When MgZnC3 in P2/c, monoclinic (2/2 superlattice) is calculated with revTPSS (remark: doubtful: it includes the strain energy of another functional's geometry), the E_form is 0.34 eV atom⁻¹.
When ordered Hf0.5Zr0.5CuSn2 in P4mm, tetragonal is calculated with PET-OMat-S (machine-learned potential), the E_form is -0.27 eV atom⁻¹.
When ordered Cr5Sn0.5Ge0.5 in Cmmm, orthorhombic (1/1 superlattice) is calculated with TPSS (remark: doubtful: it includes the strain energy of another functional's geometry), the E_form is 0.09 eV atom⁻¹.
We ran PET-OMat-S (machine-learned potential) on VZnCd2 in P4/mmm, tetragonal and found that its E_form is 0.20 eV atom⁻¹.
When SrNiPtGe in P2/c, monoclinic (2/2 superlattice) is calculated with PET-OMat-S (machine-learned potential), the E_form is -0.58 eV atom⁻¹.
When KNaCu2Se2 in P-3m1 is calculated with r²SCAN, the E_form is -0.78 eV atom⁻¹.
We ran r²SCAN on Ni3Pd3Cd2 in P-3m1, trigonal (2/2 superlattice) and found that its E_form is -0.07 eV atom⁻¹.
When Cr4BC in P4/nbm, tetragonal (1/1 superlattice) is calculated with GGA-PBEsol, the E_form is -0.24 eV atom⁻¹.
When CaZnP in C2/m is calculated with vdW-DF3-opt1 (remark: doubtful: it includes the strain energy of another functional's geometry), the E_form is -0.82 eV atom⁻¹.
When yttrium diselenide in Immm, orthorhombic is calculated with r²SCAN, the E_form is -1.80 eV atom⁻¹.
We ran MS1 on Ti2As in I4/mmm, tetragonal (remark: doubtful: it includes the strain energy of another functional's geometry) and found that its E_form is -0.89 eV atom⁻¹.
When Sc3SiS2 in Immm, orthorhombic is calculated with TM (remark: doubtful: it includes the strain energy of another functional's geometry), the E_form is -1.62 eV atom⁻¹.
We ran HSE on Ag2In in Cmcm, orthorhombic and found that its E_form is -0.07 eV atom⁻¹.
We ran r²SCAN on HfTiZnN in P2/c, monoclinic (2/2 superlattice) and found that its E_form is -1.13 eV atom⁻¹.
When ZrNb2Cd in P42/mmc, tetragonal is calculated with SevenNet-l3i5 (machine-learned potential), the E_form is 0.06 eV atom⁻¹.
When MgMnMo2O8 in P-1, triclinic (2/2 superlattice) is calculated with GGA-PBEsol (remark: not the ground state), the E_form is -2.15 eV atom⁻¹.
We ran HSE on ordered SnZnTe0.5S0.5Se in P3m1, trigonal (1/1 superlattice) (remark: doubtful: it includes the strain energy of another functional's geometry) and found that its E_form is -0.41 eV atom⁻¹.
When La2Ir3NiAs4 in P-4m2 is calculated with GGA-PBEsol, the E_form is -0.82 eV atom⁻¹.
When TlAgS in P4/nmm, tetragonal is calculated with rev-vdW-DF2, the E_form is -0.25 eV atom⁻¹. In the lab, TlAgS (phase not stated) shows a formation enthalpy of -72.9 kJ/mol (298 K, EMF).
When ordered Ba0.5Sr0.5NiZnSi2 in C222, orthorhombic is calculated with GGA-PBEsol, the E_form is -0.41 eV atom⁻¹.
When full-Heusler TiCo2Si is calculated with r²SCAN, the E_form is -0.71 eV atom⁻¹. Experimentally, it has a formation enthalpy of -245 kJ/mol (give or take 0.018, at 298 K, by direct synthesis calorimetry).
When CoIrPt2Cu2 in C2/m, monoclinic (1/1 superlattice) is calculated with BEEF-vdW (remark: doubtful: it includes the strain energy of another functional's geometry), the E_form is 0.03 eV atom⁻¹.
When PtSi2 in Fm-3m is calculated with GGA-PBEsol, the E_form is -0.48 eV atom⁻¹.
We ran RPA@r²SCAN on TiVB2 in Pmc21, orthorhombic (2/2 superlattice) and found that its E_form is -0.84 eV atom⁻¹.